Computed values

| formula | symmetry | case | functional | remark | result | expt. |
|---|---|---|---|---|---|---|
| ordered Cd₀.₁₂₅Zn₀.₈₇₅S₀.₇₅Se₀.₂₅ | P3m1, #156 | - | rev-vdW-DF2 | - | calculated widest gap near the Fermi level 1.237 eV; calculated gap between filled and empty levels 1.237 eV | - |
| NaFeSe₂O₈ | C2/m, #12 | hydrogen atom occupying an oxygen lattice site (site 3 of 3), 1 in 24 | DSH | doubtful | calculated widest gap near the Fermi level 2.779 eV | - |
| monoclinic LaTaO4 | P21/c | S substituting for O (site 4 of 4), 1 in 16 | HSE06 hybrid DFT | - | calculated widest gap near the Fermi level 3.790 eV; calculated gap between filled and empty levels 3.790 eV | - |
| diarsenic pentasulfide | C2/c, #15 | selenium atom occupying a sulfur lattice site (site 2 of 3), 10% Se | DFT-LDA | - | calculated widest gap near the Fermi level 1.069 eV; calculated gap between filled and empty levels 1.069 eV | undoped As2S5 (amorphous): optical gap = 2.2 eV (optical absorption edge) |
| ordered CuGaSe₀.₅Te₁.₅ | C2, #5 | neutral selenium vacancy defect, 32-atom cell | DD-RSH-CAM | - | calculated widest gap near the Fermi level 1.089 eV; calculated gap between filled and empty levels 1.089 eV | - |
| AcFBrI | - | neutral iodine-on-bromine antisite defect in a sheet, 36-atom cell | HSE06 hybrid DFT | - | calculated widest gap near the Fermi level 4.680 eV; calculated gap between filled and empty levels 4.680 eV | - |
| LiScSi₂O₆ clinopyroxene | C2/c, #15 | phosphorus atom occupying an oxygen lattice site (4-fold site), 1 in 24 | DFT (PBEsol) | - | calculated widest gap near the Fermi level 2.036 eV; calculated gap between filled and empty levels 0.796 eV | - |
| Rb2Cd2OSe2 | C2/m | - | GW (G0W0@r2SCAN) | - | calculated widest gap near the Fermi level 2.341 eV; calculated gap between filled and empty levels 2.341 eV | - |
| ZnInPS | R3m, #160 | gallium atom occupying a zinc lattice site, 1 in 7 | HSE06 hybrid DFT | - | calculated widest gap near the Fermi level 0.682 eV; calculated gap between filled and empty levels 0.203 eV; net spin moment of the cell 1 μB; largest spin moment on one atom 0.285 μB | - |
| wolframite-type nickel(II) molybdate | - | iron atom occupying a nickel lattice site, 1 in 4 | HSE06 hybrid DFT | not the ground state | calculated widest gap near the Fermi level 1.206 eV; calculated gap between filled and empty levels 0.871 eV; net spin moment of the cell 10 μB; largest spin moment on one atom 3.513 μB | undoped NiMoO4 (P2/c): band gap = 1.7 eV (polycrystal, 295 K, optical reflectance edge) |
| ordered Sn₀.₂Si₀.₈ | Cm, #8 | - | HSE06 hybrid DFT | - | calculated widest gap near the Fermi level 0.565 eV; calculated gap between filled and empty levels 0.565 eV | - |
| GaB₄P₄Sb | I-4, #82 | neutral phosphorus vacancy defect, 30-atom cell | HSE06 hybrid DFT | doubtful: the moment doesn't fit the electron count, so bands are partly filled on this k-mesh | calculated widest gap near the Fermi level 0.574 eV; calculated gap between filled and empty levels 0.000 eV; net spin moment of the cell 0.750 μB; largest spin moment on one atom 0.264 μB | - |
| Hf4ZrSSe9 | P3m1 | neutral Zr-on-Hf antisite (site 4 of 4), 45-atom cell | DD-RSH-CAM | - | calculated widest gap near the Fermi level 1.108 eV; calculated gap between filled and empty levels 1.108 eV | - |
| CuRhF6 | R-3 | Al substituting for Rh, 1 in 4 | HSE06 hybrid DFT | - | calculated widest gap near the Fermi level 2.295 eV; calculated gap between filled and empty levels 0.316 eV; net spin moment of the cell 8 μB; largest spin moment on one atom 1.133 μB | - |
| ordered KCu₂NbTe₀.₂₅Se₃.₇₅ | Cm, #8 | - | HSE06 hybrid DFT | - | calculated widest gap near the Fermi level 2.269 eV; calculated gap between filled and empty levels 2.269 eV | - |
| barium titanium tin oxide (Ba₃Ti₂SnO₉) | Cmm2, #35 | neutral titanium vacancy defect, 30-atom cell | r2SCAN meta-GGA | - | calculated widest gap near the Fermi level 2.357 eV; calculated gap between filled and empty levels 0.281 eV | - |
| calcium lanthanum niobium oxide (Ca₂LaNbO₆) | R3, #146 | phosphorus atom occupying an oxygen lattice site (next to 2 Ca, 1 La and 1 Nb), 1 in 18 | rev-vdW-DF2 | doubtful | calculated widest gap near the Fermi level 1.327 eV | - |
| ordered PbS₀.₄Te₀.₆ | R-3m, #166 | sodium atom occupying a lead lattice site (site 1 of 3), 1 in 20 | r2SCAN-L | - | calculated widest gap near the Fermi level 0.867 eV; calculated gap between filled and empty levels 0.000 eV | - |
| dialuminium titanium pentaoxide | Cmc2₁, #36 | - | HSE06 hybrid DFT | - | calculated widest gap near the Fermi level 5.030 eV; calculated gap between filled and empty levels 5.030 eV | - |
| MgCd₅SeTe₅ | Pm, #6 | neutral tellurium vacancy defect (site 1 of 5), 24-atom cell | DD-PBE0 | - | calculated widest gap near the Fermi level 1.688 eV; calculated gap between filled and empty levels 1.688 eV | - |
| Ag₂In₂SiSe₆ | Cc, #9 | titanium atom occupying an indium lattice site (site 1 of 2), 1 in 8 | DD-PBE0 | - | calculated widest gap near the Fermi level 1.297 eV; calculated gap between filled and empty levels 1.297 eV; net spin moment of the cell 1 μB; largest spin moment on one atom 0.883 μB | undoped Ag2In2SiSe6 (Cc): band gap = 1.76 eV (100 K, optical absorption edge) |
| NaBiF6 | R-3 | neutral F interstitial, 32-atom cell | DSH | - | calculated widest gap near the Fermi level 8.325 eV; calculated gap between filled and empty levels 8.325 eV; net spin moment of the cell 1 μB; largest spin moment on one atom 0.693 μB | - |
| Ge₃PO₄F₃ | P1, #1 | neutral fluorine interstitial, 33-atom cell | HSE06 hybrid DFT | - | calculated widest gap near the Fermi level 2.203 eV; calculated gap between filled and empty levels 2.203 eV; net spin moment of the cell 1 μB; largest spin moment on one atom 0.211 μB | - |
| InAl4P4As | Imm2 | - | HSE06 hybrid DFT | - | calculated widest gap near the Fermi level 1.946 eV; calculated gap between filled and empty levels 1.946 eV | - |